{"formula": "yttrium scandium oxide Y3ScO", "sg": "Pm-3m", "xc": "rVV10", "volume [Å³/atom]": 23.2}
{"formula": "Sn2MoS3Te3", "sg": "P3m1", "xc": "r²SCAN+rVV10", "remark": "without LO-TO splitting", "highest zone-center phonon [cm-1]": 336}
{"formula": "Al2CO", "sg": "I-42d", "xc": "r²SCAN+rVV10", "remark": "doubtful: it includes the strain energy of another functional's geometry", "formation energy [eV/atom]": -1.48}
{"formula": "zirconium aluminum nitride Zr2AlN", "sg": "R-3m", "xc": "r²SCAN", "volume [Å³/atom]": 16.4}
{"formula": "intermetallic LaAu2Zn2", "sg": "I4/mmm", "xc": "HSE", "density of states within about 0.2 eV of the Fermi level [states/eV per atom]": 0.487}
{"formula": "barium hafnium oxide Ba4Hf3O10", "sg": "I4/mmm", "xc": "GGA-PBEsol", "lowest optical phonon at the zone centre (negative if imaginary) [cm⁻¹]": 50.07, "mean electronic relative permittivity": 4.620, "long-wavelength refractive index (mean over directions)": 2.149, "birefringence (extraordinary less ordinary index)": 0.009}
{"formula": "Cu3Ge", "sg": "Pm-3m", "xc": "r²SCAN", "volume [Å³/atom]": 12.4}
{"formula": "intermetallic SrMg2Bi2", "sg": "I4/mmm", "case": "+1% biaxial strain in the (001) plane", "xc": "SevenNet-l3i5+D3(BJ) (machine-learned potential)", "remark": "without LO-TO splitting", "highest zone-center phonon [cm-1]": 216}
{"formula": "Ba4N2HBr", "sg": "R-3m", "xc": "HSE", "calculated smallest direct gap [eV]": 2.049}
{"formula": "Hg4SSe2Te", "sg": "P2/m", "xc": "HISS", "calculated band gap [eV]": 0.00}
{"formula": "TiZr2MoN4", "sg": "P3m1", "xc": "vdW-DF-cx", "magnetic moment [μB/atom]": 0.02}
{"formula": "W2Al", "sg": "I4/mcm", "xc": "MS-PBEl", "volume [Å³/atom]": 15.2}
{"formula": "A15 V3Ir", "sg": "Pm-3n", "case": "+1.5% shear strain between [001] and [110]", "xc": "PET-OMat-S (machine-learned potential)", "remark": "doubtful: the differences between the cells may be largely numerical noise or rounding; without LO-TO splitting", "highest zone-center phonon [cm-1]": 332}
{"formula": "In2SSe2", "sg": "Cm", "xc": "PET-OMAD-S (machine-learned potential)", "remark": "without LO-TO splitting", "highest zone-center phonon [cm-1]": 288}
{"formula": "intermetallic Nb5Ga", "sg": "P2/m", "case": "-0.75% uniaxial strain along [100]", "xc": "HSE", "volume [Å³/atom]": 17.3}
{"formula": "nickel vanadium telluride NiV2Te4", "sg": "C2/m", "xc": "HSE", "calculated band gap [eV]": 0.00}
{"formula": "MgZn3Se3Te", "sg": "P3m1", "case": "-0.5% biaxial strain in the (11-20) plane", "xc": "HSE", "lattice constant a [Å]": 4.144, "lattice constant c [Å]": 13.54, "density [g/cm³]": 4.803, "mean distance to the nearest neighbour [Å]": 2.503, "shortest distance from Se to its first shell of neighbours [Å]": 2.463, "longest distance from Se to its first shell of neighbours [Å]": 2.581}
{"formula": "Ba2Zn4AlGaGe2", "sg": "Amm2", "case": "on the lattice of Ba2Zn4AlGaSn2", "xc": "BEEF-vdW", "density of states within about 0.2 eV of the Fermi level [states/eV per atom]": 0.380}
{"formula": "intermetallic VRuPtAu", "sg": "Pmmm", "case": "-1.5% biaxial strain in the (100) plane", "xc": "MACE-MPA-0 (machine-learned potential)", "energy relative to the unstrained cell [meV/atom]": 7.314, "mean in-plane stress, positive in tension [GPa]": -5.452}
{"formula": "intermetallic Rh2Co3Ni", "sg": "C2/m", "xc": "GGA-PBEsol", "lowest optical phonon at the zone centre (negative if imaginary) [cm⁻¹]": 132.0}
{"formula": "Ta2NiSi2", "sg": "Immm", "xc": "r²SCAN", "lowest optical phonon at the zone centre (negative if imaginary) [cm⁻¹]": 90.61}
{"formula": "intermetallic ZnInAl3", "sg": "Cm", "xc": "DFT-LDA", "volume [Å³/atom]": 18.4}
{"formula": "BaSiF6", "sg": "Fm-3m", "xc": "HSE", "calculated band gap [eV]": 9.07}
{"formula": "potassium iridium sulfide KIrS2", "sg": "P-3m1", "xc": "PET-MAD-S 1.6 (machine-learned potential)", "bulk modulus [GPa]": 69}
{"formula": "intermetallic Ti5Pd", "sg": "Cmmm", "xc": "PET-OMAD-S (machine-learned potential)", "bulk modulus [GPa]": 115}
{"formula": "sodium potassium sulfide NaKS", "sg": "F-43m", "xc": "PET-OMAD-S (machine-learned potential)", "lowest optical phonon at the zone centre (negative if imaginary) [cm⁻¹]": 138.2}
{"formula": "gallium(II) oxide", "sg": "Immm", "xc": "DD-PBE0", "calculated band gap [eV]": 3.40}
{"formula": "Ca4NAsTe", "sg": "Cmcm", "xc": "HISS", "calculated band gap [eV]": 1.88}
{"formula": "ilmenite-type cadmium metastannate", "xc": "GGA-PBEsol", "remark": "without LO-TO splitting", "highest zone-center phonon [cm-1]": 596}
{"formula": "theta-manganese mononitride", "case": "+2.4% biaxial strain in the (001) plane", "xc": "GGA-PBEsol", "density of states within about 0.4 eV of the Fermi level [states/eV per atom]": 0.487, "highest zone-centre vibration of the computed cell [cm⁻¹]": 555.1, "largest spin moment on one atom [μB]": 2.838, "energy relative to the unstrained cell [meV/atom]": 14.41, "mean in-plane stress, positive in tension [GPa]": 10.59, "expt.": "unstrained MnN (theta-MnN, tetragonally distorted NaCl type, I4/mmm): ordered moment 3.3 μB (for Mn, 300 K, neutron powder diffraction)"}
{"formula": "Al6N2PAs3", "sg": "P3m1", "xc": "AK13", "remark": "doubtful: the gap is so narrow that the bands may be inverted", "hole mass (harmonic mean over directions) [m_e]": 0.420}
{"formula": "Al4SiC4", "sg": "P63mc", "xc": "DFT-LDA", "calculated smallest direct gap [eV]": 1.859, "expt.": "smallest direct gap 3.2 eV (hexagonal wurtzite-type Al4SiC4, phase modulated spectroscopic ellipsometry)"}